## NiCu<sub>4</sub> (001) surface (C2/m), t<sub>film</sub> = 10.9 Å
GGA-PBE results
calculated band gap: 0.00 eV
experiment: bulk Cu0.8Ni0.2 (alloy): band gap 0 eV (metallic, no gap)

## ScAg<sub>2</sub> (100) surface (I4/mmm), t<sub>film</sub> = 3.6 Å
GGA-PBEsol results
calculated band gap: 0.00 eV

## In2AlP2As (P3m1)
HSE06@PBE results
calculated band gap: 1.13 eV

## palladium selenite (P2<sub>1</sub>/m)
LAK results
calculated band gap: 1.46 eV
experiment: PdSeO3 (P21/m): optical gap 2.71 eV (nanostructure, 2 layers, UV-vis absorption)

## A15 vanadium-gallium
GGA-PBE results
calculated band gap: 0.00 eV
experiment: band gap 0 eV (a metal, no gap)

## W2MoSi6 (Fmmm), (001) surface, 13.6 Å film
LDA results
calculated band gap: 0.00 eV

## GeSi3 (Cmcm), (110) surface, 6.3 Å film, hydrogen-capped
HSE06@PBE results
calculated band gap: 2.01 eV

## ordered MgS<sub>0.5</sub>Se<sub>0.25</sub>Te<sub>0.25</sub> (11-20) surface (P3m1), t<sub>film</sub> = 10.5 Å
HSE results
calculated band gap: 3.18 eV

## SnGeO4 (P-421m), (100) surface, 7.0 Å film
HSE results
calculated band gap: 3.13 eV

## β-silicon nitride (0001) surface (P6<sub>3</sub>/m), t<sub>film</sub> = 4.4 Å
GGA-PBEsol results
calculated band gap: 1.28 eV
experiment: bulk Si3N4 (amorphous): band gap 5.0 eV (stoichiometric)

## zinc-blende SiGe (F-43m)
HSE06@PBE results
calculated band gap: 1.09 eV
experiment: Si0.5Ge0.5 (alloy, amorphous): optical gap 1.43 eV (film, hydrogenated a-Si,Ge:H, about 50 at.% Ge, magnetron sputtered, Tauc plot)

## HfSn<sub>3</sub>S<sub>8</sub>, free-standing 2D crystal
HSE results
calculated band gap: 1.69 eV

## LiPt<sub>6</sub>Cd (P4/mmm)
GGA-PBEsol results
calculated band gap: 0.00 eV

## orthorhombic barium iodide (001) surface (Pnma), t<sub>film</sub> = 5.4 Å
rSCAN results
calculated band gap: 4.60 eV

## monoclinic HfO2 (P21/c), (001) surface, 7.8 Å film
HSE06@PBE results
calculated band gap: 6.06 eV
experiment: bulk HfO2 (monoclinic, P21/c): band gap 6.0 eV (approximate)

## ordered Mo<sub>0.5</sub>W<sub>0.5</sub>Si<sub>2</sub> (100) surface (P4/nmm), t<sub>film</sub> = 8.1 Å
GGA-PBE results
calculated band gap: 0.00 eV